Computed values

## CsCdBr3 in P63/mmc, In substituting for Cd, 1 in 6
HSE06@PBE results
computed widest DOS gap near the Fermi level E_F: 2.164 eV
computed ε(lowest unoccupied) − ε(highest occupied): 0.767 eV
total spin magnetic moment of the cell: 0.997 Bohr magnetons
largest local spin magnetic moment μ_spin: 0.233 Bohr magnetons
lab value: undoped CsCdBr3 (P63/mmc): optical gap 4.1 eV (experimental value quoted from earlier work)